DFT results

Experiment gives Cu3TaSe4 (P-43m) an optical gap of 2.35 eV (at an unstated temperature, by optical absorption). HSE predicts that sulvanite-type copper tantalum selenide has a theoretical minimum direct band gap of 3.03 eV and a theoretical Eg^SOC of 2.43 eV. HSE gives Rb2SnO2 in P-1 a theoretical minimum direct band gap of 2.26 eV. HSE predicts that NbNd₂KO₆ in P2₁/c (remark: 4f levels left out) has a theoretical minimum direct band gap of 5.30 eV and a theoretical Eg^SOC of 5.21 eV. HSE predicts that Ag2ZnSiTe4 in I-42m has a theoretical minimum direct band gap of 0.96 eV and a theoretical Eg^SOC of 0.72 eV. HSE predicts that Mo₄PbBa₅O₁₈ in C2 has a theoretical minimum direct band gap of 4.19 eV, a theoretical Eg^SOC of 4.09 eV, a calculated density of 6.15 g cm⁻³ and an E_hull (compound itself excluded from the hull) of 74 meV per atom. HSE predicts that Y₂O₅Se in P2₁/c has a theoretical minimum direct band gap of 5.80 eV and a theoretical Eg^SOC of 5.78 eV. Measurements on SrGa2O4 (phase not stated) find an optical gap of 4.7 eV (optical absorption). HSE gives strontium gallate in Pnma a theoretical minimum direct band gap of 4.64 eV and a theoretical Eg^SOC of 4.64 eV. Measurements on Nb2O5 (U3O8 type) find a band gap of 3.3 eV. Measurements on Nb2O5 (orthorhombic, Pbam) find a band gap of 3.5 eV. HSE gives N-niobium(V) oxide a theoretical minimum direct band gap of 3.48 eV and a theoretical Eg^SOC of 3.04 eV. In experiments on NaNbO3 (Pbcm), the smallest direct gap is 4.45 eV (295 K, spectroscopic ellipsometry) and the band gap is 3.4 eV (approximate typical value). In experiments on NaNbO3 (orthorhombic, Pbcm), the density is 4.55 g/cm³. HSE gives NaNbO3 in R3c a theoretical minimum direct band gap of 4.36 eV, a theoretical Eg^SOC of 4.33 eV, a calculated density of 4.56 g cm⁻³ and an E_hull (compound itself excluded from the hull) of 12 meV per atom. HSE gives ZnLa₂O₄ in Pnma a theoretical minimum direct band gap of 4.40 eV and a theoretical Eg^SOC of 4.35 eV. HSE gives CuBi₂KS₄ in Cmc2₁ a theoretical minimum direct band gap of 1.50 eV and a theoretical Eg^SOC of 0.77 eV. r2SCAN+U gives Ta₂MnZn₂O₈ in C2/c a theoretical minimum direct band gap of 3.26 eV and a theoretical Eg^SOC of 3.21 eV. HSE predicts that AlAgP₂Se₆ in C2 has a theoretical minimum direct band gap of 2.30 eV. HSE gives TaRb₃O₄ in Pnma a theoretical minimum direct band gap of 5.19 eV. r²SCAN predicts that SnZnLi₂Te₄ in I4̄2m has a theoretical minimum direct band gap of 0.96 eV. HSE gives V2O3(SeO4)2 in C2/c a theoretical minimum direct band gap of 3.74 eV and a theoretical Eg^SOC of 3.74 eV. In the lab, BaTiO3 (P4mm) shows a smallest direct gap of 3.05 eV (298 K, optical absorption) and a density of 5.9 g/cm³. HSE gives rhombohedral BTO in R3m a theoretical minimum direct band gap of 4.51 eV, a calculated density of 5.98 g cm⁻³ and an E_hull (compound itself excluded from the hull) of -29 meV per atom. HSE predicts that Sb₃AsTe₆ in P2₁/m has a theoretical minimum direct band gap of 0.56 eV and a theoretical Eg^SOC of 0.34 eV. In experiments on ZnYAsO (P4/nmm), the band gap is 1.9 eV (optical). HSE gives ZnYAsO in P4/nmm a theoretical minimum direct band gap of 1.81 eV, a calculated density of 5.89 g cm⁻³ and an E_hull (compound itself excluded from the hull) of -15 meV per atom. HSE gives Zr3GeO8 in I-42m a theoretical minimum direct band gap of 5.92 eV and a theoretical Eg^SOC of 5.72 eV. HSE predicts that Rb₂Ca₂S₃O₁₂ langbeinite has a theoretical minimum direct band gap of 7.33 eV. HSE predicts that MgCd2ZnTe4 in I-4 has a theoretical minimum direct band gap of 2.04 eV and a theoretical Eg^SOC of 1.74 eV. HSE gives La₃N₂Cl₃ in Cmcm a theoretical minimum direct band gap of 3.02 eV and a theoretical Eg^SOC of 2.98 eV. HSE predicts that AlHg₂CuS₄ in I4̄ has a theoretical minimum direct band gap of 1.34 eV and a theoretical Eg^SOC of 1.33 eV.